First-principles data

We ran rVV10 on trigonal Mn2AsBr [P3m1] (at 3 GPa) and found that its net spin moment is 0.00 Bohr magnetons per atom. We ran DFT-PBE on rock-salt LiCl [Fm-3m] and found that its density is 2.068 g/cc, its average nearest-neighbor distance is 2.572 Å, its a-axis lattice constant is 5.145 Å and its average nearest-neighbor distance at the 6-coordinate Li site is 2.572 Å. In experiments on LiCl (Fm-3m), the density is 2065 kg/m³, or 2.065 g/cm³ and a = 5.14 Å (298 K). We ran PBE0@PBE on chalcopyrite beryllium silicon nitride and found that its calculated electronic band gap is 5.50 eV. We ran HSE06@PBE on LiNbO2 [P63/mmc] (+1% biaxial strain in the (11-20) plane, other dimensions held) and found that its calculated Eg^dir is 2.326 eV. When trigonal Al4ZrC4 [P-3m1] (at 8 GPa) is calculated with DFT-r2SCAN, the a-axis lattice constant is 3.297 Å, the length of lattice vector c is 21.68 Å, the density is 4.022 g/cc, the average nearest-neighbor distance is 2.014 Å, the shortest Al nearest-neighbour distance is 1.890 Å and the longest Al–X distance (X = first-shell neighbor) is 2.147 Å. Experimentally, Al4ZrC4 (P-3m1) at ambient pressure has a = 3.325, c = 21.972 Å (X-ray powder diffraction). We ran DFT-r2SCAN on orthorhombic Ca3CdO4 [Cmmm] (-1% uniaxial strain along [100]) and found that its E(ε) − E(0) is 0.848 meV/atom and its σ (uniaxial, tension positive) is -1.819 GPa. We ran PET-MAD-S 1.6 (machine-learned potential) on tetragonal ThCu2Ge2 [P4/nmm] and found that its average volume per atom is 17.5 Å³/atom. When Ni2GaAs [Pmn21] is calculated with DFT-PBE, the average volume per atom is 13.8 Å³/atom. We ran DFT (LDA) on Li3Mg [Fm-3m] and found that its average volume per atom is 18.9 Å³/atom. We ran DFT-PBEsol on tetragonal FePt4Co3 [P-4m2] (+1.5% biaxial strain in the (001) plane) and found that its perpendicular strain ε⊥ along the (001) normal is -1.761 %. When rhombohedral Th2Zn17 [R-3m] is calculated with DFT (LDA), the D(E) averaged from about 0.4 eV below to about 0.4 eV above EF is 0.257 states/eV per atom. When AuIn [Fm-3m] is calculated with DFT-PBE, the D(E) averaged from about 0.2 eV below to about 0.2 eV above EF is 0.359 states/eV per atom and the ΔE (vs. P4/mmm phase) is -73.93 meV/atom. We ran PET-OMat-S (machine-learned potential) on BiTiO3 [R3m] and found that its average volume per atom is 13.0 Å³/atom. We ran SevenNet-l3i5 (machine-learned potential) on monoclinic Pb3ZrTi2O9 [Pm] and found that its average volume per atom is 14.5 Å³/atom. We ran rVV10 on trigonal GeBi3SbS7 [P3m1] and found that its a-axis lattice constant is 4.032 Å, its length of lattice vector c is 21.74 Å, its density is 5.675 g/cc and its average nearest-neighbor distance is 2.780 Å. When orthorhombic germanium(II) fluoride [Pnma] is calculated with DFT-PBE, the minimum optical phonon frequency ω_min at the Γ point (imaginary modes negative) is -96.46 1/cm, the average high-frequency dielectric constant is 2.788 and the long-wavelength refractive index n∞ averaged over polarisation directions is 1.670. When orthorhombic Al3As2Sb [Imm2] (+2% uniaxial strain along [010], other dimensions held) is calculated with HSE06@PBE, the calculated Eg^dir is 1.627 eV. When rhombohedral TiSi3O8 [R3m] is calculated with DFT-HSE06, the calculated Eg^dir is 6.206 eV. When tetragonal SrPdO2 [P4/mmm] (on the lattice of BaPdO2) is calculated with DFT-PBEsol, the elastic constant C33 is 91.79 GPa, the elastic constant C44 is 20.71 GPa, the Voigt-Reuss-Hill Poisson ratio ν_VRH is 0.279, the vL (polycrystal) is 4.570 km/s, the S-wave velocity of the polycrystalline material is 2.530 km/s and the θD from elastic constants is 335.2 K. We ran PBEsol+D3 on a sheet of BiCl3 (-2.4% biaxial strain in its plane) and found that its E_vac − E_CBM is 4.17 eV. When a free-standing 2D crystal of As4Se3S3 (+4% uniaxial strain along a shortest lattice vector, other dimensions held) is calculated with DFT-PBEsol (remark: doubtful), the E_vac − E_CBM is 3.69 eV. We ran DFT-r2SCAN on trigonal TiMoN2 [P-3m1] (+1.5% biaxial strain in the (0001) plane) (remark: doubtful) and found that its D(E) averaged from about 0.2 eV below to about 0.2 eV above EF is 0.336 states/eV per atom. When orthorhombic Ag6GaSn [Pmm2] (+3% biaxial strain in the (001) plane) is calculated with DFT-PBEsol, the a-axis lattice constant is 4.824 Å, the b-axis lattice constant is 6.026 Å, the length of lattice vector c is 4.883 Å, the density is 9.776 g/cc, the average nearest-neighbor distance is 2.830 Å and the shortest Sn nearest-neighbour distance is 2.871 Å. When CoNiGeSi [P21] (-1.6% biaxial strain in the (001) plane) is calculated with WC, the D(E) averaged from about 0.2 eV below to about 0.2 eV above EF is 0.413 states/eV per atom, the E(ε) − E(0) is 5.231 meV/atom and the average in-plane stress (tensile positive) is -4.775 GPa.